BaSc2O4 (C2/c): calculated and measured properties

Volume: measured: 14.05 Å³/atom (diffraction) | calculated: r2SCAN 13.98 Å³/atom